First-principles data

Compound; Symmetry; System; expt.; Theory; Remark; Result
Ga1 La2 Ni2; Immm; fixed Y2Ni2Ga cell; -; LDA+U+SOC; -; density of states within about 0.2 eV of the Fermi level 0.720 states/eV per atom
Mg3 Si2 Sr3 Zn1; P-62m; -; -; MACE-MPA-0 (machine-learned potential); -; volume 26.0 Å³ per atom
Ge1 Si2 V1 W2; Cmmm; -; -; r2SCAN+D3(BJ); -; density of states within about 0.2 eV of the Fermi level 0.622 states/eV per atom
Ag1 Al1 Te2; R-3m; -; -; WC; doubtful: the gap is so narrow that the bands may be inverted; mean electron effective mass 0.29 electron masses
Mg1 N2 Zr1; R-3m; at 5 GPa; -; r2SCAN; -; "lattice constant a 3.189 Å; lattice constant c 15.21 Å; density 5.339 g/cm³; mean distance to the nearest neighbour 2.223 Å; shortest distance from N to its first shell of neighbours 2.210 Å; longest distance from N to its first shell of neighbours 2.261 Å"
orthorhombic Sb2Se3; Pnma; -; volume = 27.09 Å³/atom (diffraction); LDA; -; volume 26.1 Å³ per atom
GeTiO4; C2221; -; -; HSE06; -; "density 2.403 g/cm³; mean distance to the nearest neighbour 1.742 Å; lattice constant a 8.008 Å; lattice constant b 8.011 Å; lattice constant c 7.950 Å; mean distance from the Ti site to its 4 nearest neighbours 1.791 Å"
In2 Rh1; P4/mmm; -; -; BEEF-vdW; -; "density of states within about 0.2 eV of the Fermi level 0.541 states/eV per atom; mean Fermi velocity 6.465 10⁵ m/s; shear modulus (Hill average) 37.70 GPa; Young's modulus (Hill average) 98.31 GPa; elastic constant C11 148.3 GPa; elastic constant C12 28.91 GPa"